{"compound": "PtAu2Al", "space_group": "I4/mcm, no. 140", "method": "HISS", "atomic volume [Å3/atom]": 15.9}
{"compound": "HfZr2TiO8", "space_group": "Cmmm, no. 65", "method": "LDA", "calculated band gap Eg [eV]": 2.64}
{"compound": "RbClF", "space_group": "I4/mmm, no. 139", "method": "GGA-PBEsol", "remark": "without LO-TO splitting", "highest Γ-point phonon frequency [cm-1]": 424}
{"compound": "Ga4AlN5", "space_group": "I-4m2, no. 119", "system": "2 GPa", "method": "GGA-PBEsol", "lowest q = 0 optical phonon frequency ν_opt (minus sign if imaginary) [cm-1]": 131.3, "lattice thermal conductivity at 300 K, averaged over x, y and z [W m-1 K-1]": 113.3, "lattice thermal conductivity κ⊥ (normal to c) at 300 K [W m-1 K-1]": 130.8, "orientation-averaged phonon thermal conductivity at 300 K for isotopically pure material [W m-1 K-1]": 127.5}
{"compound": "Zn2SnSiAs3P", "space_group": "P1, no. 1", "method": "MACE-MPA-0 (machine-learned potential)", "atomic volume [Å3/atom]": 23.5}
{"compound": "RhIn2", "space_group": "Fm-3m", "method": "BEEF-vdW", "lowest q = 0 optical phonon frequency ν_opt (minus sign if imaginary) [cm-1]": 131.2}
{"compound": "ScY3Ga2N6", "space_group": "P3m1, no. 156", "method": "MACE-MPA-0+D3(BJ) (machine-learned potential)", "remark": "without LO-TO splitting", "highest Γ-point phonon frequency [cm-1]": 567}
{"compound": "c-BAs", "system": "3 GPa", "method": "GFN1-xTB (tight binding)", "calculated direct gap Eg,dir [eV]": 3.554, "experiment": "BAs (zinc blende, F-43m) at ambient pressure: smallest direct gap 4.12 eV (300 K, spectroscopic ellipsometry)"}
{"compound": "Ba2AuAs", "space_group": "R-3m, no. 166", "method": "LDA (VWN)", "electron effective mass m* [m₀]": 0.25}
{"compound": "CuBSSe", "space_group": "Cc, no. 9", "method": "PBE0", "remark": "without LO-TO splitting", "highest Γ-point phonon frequency [cm-1]": 666}
{"compound": "SrPdAl3", "space_group": "I4mm, no. 107", "method": "r²SCAN", "ρab (phonon-limited, 300 K) [micro-ohm cm]": 13.78, "phonon contribution to the c-axis resistivity at 300 K [micro-ohm cm]": 14.03, "electron-phonon mass enhancement parameter λ": 0.366, "electron mean free path at 300 K [nm]": 9.787}
{"compound": "AgCuAl2Te4", "space_group": "I-4", "system": "+3% biaxial strain in the (100) plane", "method": "GGA-PBEsol", "lowest q = 0 optical phonon frequency ν_opt (minus sign if imaginary) [cm-1]": 45.67}
{"compound": "hcp Pd", "method": "r²SCAN", "remark": "doubtful", "average vF [10⁵ m/s]": 2.363}
{"compound": "MgCd2HgTe4", "space_group": "Pm, no. 6", "system": "4 GPa", "method": "HSE06", "remark": "without LO-TO splitting", "highest Γ-point phonon frequency [cm-1]": 282}
{"compound": "ZrNiSi4", "space_group": "R-3m, no. 166", "method": "PET-OMAD-S (machine-learned potential)", "remark": "without LO-TO splitting", "highest Γ-point phonon frequency [cm-1]": 414}
{"compound": "MnCu2Ga", "space_group": "Fm-3m, no. 225", "method": "PET-OMat-S (machine-learned potential)", "remark": "without LO-TO splitting", "highest Γ-point phonon frequency [cm-1]": 222}